Calculated properties

With r2SCAN meta-GGA, we obtain for TiAgB in No. 63 (under biaxial strain of -1.2% in the (100) plane) a cell parameter a of 3.379 Å, a lattice constant b of 14.60 Å, a cell parameter along the c axis of 3.023 Å, a mass density of 7.417 g/cm^3, a nearest-neighbor distance averaged over all atoms of 2.170 Å and a minimum first-shell coordination distance d_min of B of 1.742 Å.
With HSE06 hybrid DFT, we obtain for LaAgCdSb₂ in No. 156 a cell parameter a of 4.692 Å, a cell parameter along the c axis of 7.528 Å, a mass density of 6.972 g/cm^3, a nearest-neighbor distance averaged over all atoms of 2.927 Å, a minimum first-shell coordination distance d_min of Cd of 2.865 Å and a maximum distance from Cd to its first-shell neighbors of 2.893 Å.
Calculations on CaLaRh₂ in No. 225 with r2SCAN meta-GGA yield a cell parameter a of 6.974 Å, a mass density of 7.536 g/cm^3 and a nearest-neighbor distance averaged over all atoms of 3.020 Å.
Calculations on Sr₂HfO₄ in No. 55 with r2SCAN meta-GGA yield a cell parameter a of 6.047 Å, a lattice constant b of 10.25 Å, a cell parameter along the c axis of 3.352 Å, a mass density of 6.677 g/cm^3 and a nearest-neighbor distance averaged over all atoms of 2.209 Å.
With r2SCAN+D3(BJ), we obtain for BaBi2O4 in C2/m (+2.4% biaxial strain in the (100) plane) a cell parameter a of 19.45 Å, a lattice constant b of 4.535 Å, a cell parameter along the c axis of 6.299 Å, a mass density of 7.412 g/cm^3, a nearest-neighbor distance averaged over all atoms of 2.143 Å and a minimum first-shell coordination distance d_min of Ba of 2.654 Å.
With r2SCAN meta-GGA, we obtain for MgCd₅Se₆ in No. 146 a cell parameter a of 7.479 Å, a cell parameter along the c axis of 21.12 Å, a mass density of 5.163 g/cm^3 and a nearest-neighbor distance averaged over all atoms of 2.623 Å.
Calculations on antiperovskite Ca₃AuN with r2SCAN meta-GGA yield a cell parameter a of 4.806 Å, a mass density of 4.955 g/cm^3 and a nearest-neighbor distance averaged over all atoms of 2.602 Å. Experiment gives it a = 4.822 Å (diffraction).
With HSE06 hybrid DFT, we obtain for TiSiC₂ in No. 156 (6 GPa) a cell parameter a of 3.209 Å, a cell parameter along the c axis of 5.015 Å, a mass density of 3.712 g/cm^3, a nearest-neighbor distance averaged over all atoms of 1.894 Å, a minimum first-shell coordination distance d_min of C of 1.859 Å and a maximum distance from C to its first-shell neighbors of 2.080 Å.
Calculations on Rb2WOCl5 in I4mm with r2SCAN meta-GGA yield a cell parameter a of 6.981 Å, a cell parameter along the c axis of 9.995 Å, a mass density of 3.736 g/cm^3, a nearest-neighbor distance averaged over all atoms of 2.501 Å, a minimum first-shell coordination distance d_min of O of 1.705 Å and a maximum distance from O to its first-shell neighbors of 1.705 Å.
Calculations on Au3In in Pm-3m with r2SCAN meta-GGA yield a cell parameter a of 4.192 Å, a mass density of 15.91 g/cm^3, a nearest-neighbor distance averaged over all atoms of 2.964 Å and an average distance from Au to its 12 nearest neighbors of 2.964 Å.
Calculations on Sc₃Pd₂Ni in No. 123 (uniaxial strain ∥ [110]: -2%) with r2SCAN meta-GGA yield a cell parameter a of 3.199 Å, a cell parameter along the c axis of 9.969 Å, a mass density of 6.618 g/cm^3, a nearest-neighbor distance averaged over all atoms of 2.760 Å, a minimum first-shell coordination distance d_min of Sc of 2.714 Å and a maximum distance from Sc to its first-shell neighbors of 3.440 Å.
With r2SCAN meta-GGA, we obtain for NbPd₂ in No. 71 a cell parameter a of 2.827 Å, a lattice constant b of 3.929 Å, a cell parameter along the c axis of 8.415 Å, a mass density of 10.87 g/cm^3, a nearest-neighbor distance averaged over all atoms of 2.796 Å and a minimum first-shell coordination distance d_min of Pd of 2.796 Å.